{"compound": "tetragonal NbNO", "space_group": "I41md", "method": "RPBE", "theoretical direct band gap [eV]": 1.515, "experiment": "NbNO (P21/c): optical gap 2.1 eV (at an unstated temperature, on a film)"}
{"compound": "monoclinic Mg4S3Te", "space_group": "Cm", "method": "PET-MAD-S 1.6 (machine-learned potential)", "lowest zone-center optical phonon frequency (negative if imaginary) [cm⁻¹]": 61.04}
{"compound": "hexagonal ZnSnN2 (zinc tin nitride)", "space_group": "P-6m2", "method": "LAK", "density of states N(E) averaged over approximately E_F ± 0.2 eV [states/eV per atom]": 0.216}
{"compound": "WMoSe3Te", "space_group": "P3m1", "method": "HSE06@PBE", "theoretical direct band gap [eV]": 1.900}
{"compound": "monoclinic PbSnBr4", "space_group": "C2/m", "method": "r2SCAN+rVV10", "theoretical direct band gap [eV]": 2.503}
{"compound": "CuInNCl", "space_group": "R3m", "method": "PBE+D3(BJ)", "volume [A^3/atom]": 15.4}
{"compound": "tetragonal Pb2ZrTiO6 (PZT 50/50)", "space_group": "P4mm", "method": "DFT (PBEsol)", "volume [A^3/atom]": 13.4}
{"compound": "CrMoN2", "space_group": "Cm", "method": "DFT-LDA", "remark": "doubtful: the cells may differ in a second way, such as a distortion that only some of them made, so their differences needn't come from the stated change", "density of states N(E) averaged over approximately E_F ± 0.4 eV [states/eV per atom]": 0.538}
{"compound": "hexagonal Ru2PdPtSi2", "space_group": "P-6m2", "method": "DFT-LDA", "remark": "doubtful: it includes the strain energy of another functional's geometry", "formation enthalpy [eV/atom]": -0.33}
{"compound": "monoclinic SnGe3SSe3", "space_group": "Pm", "system": "-1.5% uniaxial strain parallel to [001]", "method": "DFT-LDA", "hole effective mass (harmonic mean over directions) [m_0]": 0.315, "E(ε) − E(0) [meV/atom]": 1.038, "uniaxial stress (+ tensile, − compressive) [GPa]": -1.012}
{"compound": "orthorhombic ScPb2TaO6", "space_group": "Pmm2", "method": "r2SCAN meta-GGA", "remark": "doubtful: it includes the strain energy of another functional's geometry", "formation enthalpy [eV/atom]": -2.61}
{"compound": "Pt3As2Se2", "space_group": "I213", "method": "DFT (PBE)", "formation enthalpy [eV/atom]": -0.15}
{"compound": "orthorhombic Nb2O5 (niobium pentoxide)", "space_group": "Cmmm", "method": "HSE06@PBE", "theoretical direct band gap [eV]": 4.071, "experiment": "Nb2O5 (orthorhombic, Pbam): band gap 3.5 eV"}
{"compound": "orthorhombic SnSi2Ge3", "space_group": "Imm2", "system": "+2.4% isotropic strain within the (001) plane", "method": "MACE-MPA-0 (machine-learned potential)", "volume [A^3/atom]": 24.4}
{"compound": "TaRu2Al", "space_group": "P4/mmm", "method": "DFT-LDA", "remark": "without LO-TO splitting", "ω_max(Γ) [cm⁻¹]": 370}
{"compound": "monoclinic GaIn2BP4", "space_group": "Cm", "system": "at p = 4 GPa", "method": "HSE06@PBE", "theoretical direct band gap [eV]": 0.617}
{"compound": "trigonal Mo2S3Se", "space_group": "P-3m1", "system": "P-3m1 site ordering, fraction of unlike pairs = 5%", "method": "r2SCAN+rVV10", "remark": "doubtful: it includes the strain energy of another functional's geometry", "formation enthalpy [eV/atom]": -0.97}
{"compound": "C14 TaCo2", "space_group": "P63/mmc", "system": "without spin polarization", "method": "DFT (PBE)", "a [Å]": 4.750, "c lattice constant [Å]": 7.753, "ρ_calc [g/cm3]": 13.10, "average nearest-neighbor distance [Å]": 2.501, "experiment": "TaCo2 (C14, P63/mmc): a = 4.838, c = 7.835 Å; TaCo2 (α, MgZn2 type, P63/mmc): density 12.73 g/cm³ (X-ray density, X-ray diffraction)"}
{"compound": "orthorhombic BiNiO3", "space_group": "Pnma", "method": "CHGNet 0.3.0 (machine-learned potential)", "Hill-averaged shear modulus G_H [GPa]": 33.53, "Young's modulus (Voigt–Reuss–Hill average) [GPa]": 88.66, "Poisson's ratio (Hill)": 0.322, "longitudinal wave speed c_L in a polycrystal [km/s]": 3.805, "v_t (polycrystal) [km/s]": 1.950, "elastic Debye temperature θ_D [K]": 284.9}
{"compound": "cubic Rb2WI6", "space_group": "Fm-3m", "method": "DFT (PBEsol)", "volume [A^3/atom]": 39.3}
{"compound": "zinc-blende GaN", "space_group": "F-43m", "system": "at 4.5 GPa", "method": "DFT (PBEsol)", "volume [A^3/atom]": 11.6, "experiment": "GaN (P63mc) at ambient pressure: volume 11.52 Å³/atom (diffraction)"}
{"compound": "HfZr2Ta2N5", "space_group": "R-3m", "method": "DFT (PBE)", "density of states N(E) averaged over approximately E_F ± 0.2 eV [states/eV per atom]": 0.344}
{"compound": "rhombohedral CuCrS2 (copper chromium disulfide)", "space_group": "R-3m", "method": "MACE-MPA-0 (machine-learned potential)", "volume [A^3/atom]": 18.6, "experiment": "CuCrS2 (R3m): volume 16.35 Å³/atom (300 K, diffraction)"}
{"compound": "orthorhombic YNbO4 (yttrium niobate)", "space_group": "Cmmm", "method": "DFT (PBEsol)", "formation enthalpy [eV/atom]": -3.13}
{"compound": "cubic Ba3SrO4", "space_group": "Pm-3m", "method": "GLLB-SC", "theoretical E_g [eV]": 4.89}
{"compound": "monoclinic CrMoB8", "space_group": "C2/m", "method": "MS2", "density of states N(E) averaged over approximately E_F ± 0.2 eV [states/eV per atom]": 0.110}
{"compound": "monoclinic YLaSi2O7", "space_group": "C2", "method": "DFT (PBEsol)", "formation enthalpy [eV/atom]": -3.27}
{"compound": "orthorhombic HfV3Si8", "space_group": "Amm2", "method": "DFT (PBEsol)", "volume [A^3/atom]": 13.5}
{"compound": "Ga5BP6", "space_group": "Cm", "method": "DFT (PBEsol)", "ρ_calc [g/cm3]": 4.097, "average nearest-neighbor distance [Å]": 2.189, "a [Å]": 6.462, "unit-cell edge length b [Å]": 11.21, "c lattice constant [Å]": 6.463, "angle between the a and c axes of the conventional cell [deg]": 109.3}
{"compound": "rhombohedral PtCoOSe", "space_group": "R3m", "method": "DFT (PBE)", "remark": "doubtful", "density of states N(E) averaged over approximately E_F ± 0.2 eV [states/eV per atom]": 0.470, "mean magnitude of the group velocity on the Fermi surface [10⁵ m/s]": 2.846}
{"compound": "trigonal MoSeTe", "space_group": "P-3m1", "system": "+2% isotropic strain within the (0001) plane", "method": "HSE06@PBE", "theoretical direct band gap [eV]": 1.629}
{"compound": "AgNO3", "space_group": "R3m", "system": "on the lattice of KNO3", "method": "DFT (PBE)", "average nearest-neighbor distance [Å]": 1.578, "mean distance d_avg of the 9 nearest atoms from the Ag site [Å]": 2.928}